In the lab, unstrained ScS (Fm-3m) shows a band gap of 0 eV (metallic, no gap). SCAN predicts that rock-salt scandium monosulfide (space group Fm-3m, cubic) (+1% (001) biaxial strain) has a calculated electronic band gap of 0.00 eV.
GGA-PBE gives La3Re2O10 (space group C2/m) (-0.75% biaxial strain in the (001) plane) a calculated electronic band gap of 0.00 eV.